Within PBE+D3(BJ), NbWS3Te (P3m1) ((0001)-plane biaxial strain: -0.8%) is found to have a density of states within about 0.2 eV of the Fermi energy of 0.467 states/eV per atom, a strain energy of 2.040 meV per atom and a half-trace of the in-plane stress tensor (compression negative) of -1.938 GPa. Within GGA-PBE, ThCr2Si2-type BaPd2As2 (I4/mmm) (+3.6% biaxial strain in the (001) plane) is found to have a density of states within about 0.2 eV of the Fermi energy of 0.439 states/eV per atom. CdSiSeTe2 (R3m) ((0001)-plane biaxial strain: -3.6%) was studied in DFT-LDA (remark: doubtful: the k-mesh, or the interpolation on it, may be too coarse), where its density of states within about 0.2 eV of the Fermi energy equals 0.374 states/eV per atom. Within SCAN, InGaCuO4 (R3m) ([0001] axis strained uniaxially by +2%) is found to have a density of states within about 0.2 eV of the Fermi energy of 0.128 states/eV per atom, a DOS spin polarization near EF of -93.83 % and a largest atomic spin magnetic moment of 0.716 Bohr magnetons. cubic ZrN ((001)-plane biaxial strain: -3%) was studied in r²SCAN, where its density of states within about 0.2 eV of the Fermi energy equals 0.309 states/eV per atom, its average vF equals 10.58 10⁵ m/s, its strain energy equals 46.98 meV per atom and its half-trace of the in-plane stress tensor (compression negative) equals -22.50 GPa. Within WC, MoPt (P-6m2) ((0001) plane strained biaxially by -3%, remaining dimensions unchanged) is found to have a density of states within about 0.2 eV of the Fermi energy of 0.721 states/eV per atom, an average vF of 6.048 10⁵ m/s, a strain energy of 65.97 meV per atom and a half-trace of the in-plane stress tensor (compression negative) of -24.05 GPa. Ge3C (P3m1) (same cell size and shape as Si3C) was studied in GGA-PBEsol, where its density of states within about 0.2 eV of the Fermi energy equals 0.244 states/eV per atom and its average vF equals 6.305 10⁵ m/s. TiCoCuAl (Pmm2) was studied in DFT-LDA, where its density of states within about 0.2 eV of the Fermi energy equals 0.761 states/eV per atom and its average vF equals 3.126 10⁵ m/s. GaAlNAs (P3m1) was studied in GGA-PBE, where its density of states within about 0.2 eV of the Fermi energy equals 0.108 states/eV per atom. Zr3NiSi4 (Pm) (same cell size and shape as Ti3NiSi4) was studied in GGA-PBE, where its density of states within about 0.2 eV of the Fermi energy equals 0.419 states/eV per atom. Within GGA-PBE, ScTaMo2 (P2/m) ((001)-plane biaxial strain: -1%) is found to have a density of states within about 0.2 eV of the Fermi energy of 0.930 states/eV per atom, an average vF of 4.237 10⁵ m/s, a strain energy of 3.012 meV per atom and a half-trace of the in-plane stress tensor (compression negative) of -2.720 GPa. Pb2ZrRuO6 (P4/mmm) was studied in GGA-PBE, where its density of states within about 0.2 eV of the Fermi energy equals 0.297 states/eV per atom, its DOS spin polarization near EF equals -53.16 % and its largest atomic spin magnetic moment equals 1.437 Bohr magnetons. TaSi3C4 (P3m1) was studied in GFN1-xTB (tight binding), where its density of states within about 0.2 eV of the Fermi energy equals 0.361 states/eV per atom, its polycrystalline shear modulus in the Voigt-Reuss-Hill approximation equals 91.53 GPa, its VRH Young's modulus equals 234.8 GPa, its second-order elastic constant C11 equals 332.0 GPa, its second-order elastic constant C12 equals 121.1 GPa and its second-order elastic constant C13 equals 86.31 GPa. A two-dimensional structure of NbSe2 was studied in GGA-PBEsol, where its density of states within about 0.2 eV of the Fermi energy equals 0.870 states/eV per atom. PbSiBi2 (P3m1) was studied in GGA-PBEsol, where its density of states within about 0.2 eV of the Fermi energy equals 0.282 states/eV per atom and its average vF equals 6.593 10⁵ m/s. Ag4PdNiSn2 (Pm) was studied in GGA-PBE, where its density of states within about 0.2 eV of the Fermi energy equals 0.408 states/eV per atom. Within LAK, Pt2SSe2Te (Pm) is found to have a density of states within about 0.2 eV of the Fermi energy of 0.175 states/eV per atom. Within revTPSS, Fe3Sn (Pm-3m) is found to have a density of states within about 0.2 eV of the Fermi energy of 0.690 states/eV per atom, an average vF of 3.349 10⁵ m/s, a DOS spin polarization near EF of -12.84 % and a largest atomic spin magnetic moment of 2.375 Bohr magnetons. In the lab, Fe3Sn (P63/mmc) shows an ordered moment of 2.2 μB (for Fe, saturation magnetisation). Within r²SCAN, NiAl2 (P21/m) ([100]–[010] shear strain: +1.12%) is found to have a density of states within about 0.2 eV of the Fermi energy of 0.435 states/eV per atom. Heusler Rh2CuSn (Fm-3m) was studied in AM05, where its density of states within about 0.2 eV of the Fermi energy equals 0.386 states/eV per atom and its average vF equals 5.198 10⁵ m/s. Within GGA-PBE, Si2CGe (R3m) ((0001) plane strained biaxially by +1.6%, remaining dimensions unchanged) is found to have a density of states within about 0.2 eV of the Fermi energy of 0.199 states/eV per atom and a half-trace of the in-plane stress tensor (compression negative) of 2.483 GPa. Within DFT-LDA, MnP-type NiGe ((001)-plane biaxial strain: -2%) is found to have a density of states within about 0.2 eV of the Fermi energy of 0.337 states/eV per atom. Ni3Sn4 (C2/m) ((010)-plane biaxial strain: +1.6%) was studied in revPBE, where its density of states within about 0.2 eV of the Fermi energy equals 0.396 states/eV per atom. Within r²SCAN, rock salt HfN is found to have a density of states within about 0.2 eV of the Fermi energy of 0.296 states/eV per atom, an average vF of 11.13 10⁵ m/s, a polycrystalline shear modulus in the Voigt-Reuss-Hill approximation of 168.6 GPa, a VRH Young's modulus of 424.1 GPa, a second-order elastic constant C11 of 633.0 GPa and a second-order elastic constant C12 of 121.8 GPa. When it is measured, the shear modulus is 141 GPa (isotropic average), the Young's modulus is 530 GPa (fcc), the C11 is 679 GPa (295 K, neutron scattering) and the C12 is 119 GPa (rock salt). L10 NiFe (P4/mmm) was studied in DFT-LDA, where its density of states within about 0.2 eV of the Fermi energy equals 0.593 states/eV per atom, its average vF equals 4.783 10⁵ m/s, its DOS spin polarization near EF equals -37.79 % and its largest atomic spin magnetic moment equals 2.644 Bohr magnetons. As measured, NiFe (alloy, Fm-3m) has an ordered moment of 2.6 μB (for Fe, neutron diffuse scattering). WNbO4 (Cmmm) ([010] axis strained uniaxially by -0.5%) was studied in DFT-LDA, where its density of states within about 0.2 eV of the Fermi energy equals 0.463 states/eV per atom, its strain energy equals 0.491 meV per atom and its axial stress under uniaxial loading (tensile positive) equals -2.867 GPa. alpha-Ca was studied in r2SCAN+rVV10, where its density of states within about 0.2 eV of the Fermi energy equals 1.153 states/eV per atom, its free-carrier plasma energy averaged over all directions equals 4.611 eV and its direction-averaged ρλ equals 12.79 10⁻¹⁶ Ω m². ZrNb5 (P2/m) ([010] axis strained uniaxially by -0.75%) was studied in GGA-PBEsol, where its density of states within about 0.2 eV of the Fermi energy equals 1.491 states/eV per atom. TaNiGe2Si2 (F222) was studied in GGA-PBE, where its density of states within about 0.2 eV of the Fermi energy equals 0.615 states/eV per atom. Within LAK, shandite Ni3Sn2S2 (at 20 GPa) is found to have a density of states within about 0.2 eV of the Fermi energy of 0.347 states/eV per atom. Within DFT-LDA, GeSiCSn (Pmm2) (at 15 GPa) is found to have a density of states within about 0.2 eV of the Fermi energy of 0.230 states/eV per atom and an average vF of 8.995 10⁵ m/s. Within DFT-LDA, a two-dimensional structure of FeS (-0.75% in-plane uniaxial strain perpendicular to the shortest lattice vector) is found to have a density of states within about 0.2 eV of the Fermi energy of 0.485 states/eV per atom, a strain energy of 0.202 meV per atom and a 2D uniaxial stress σ (positive in tension) of -0.279 N/m.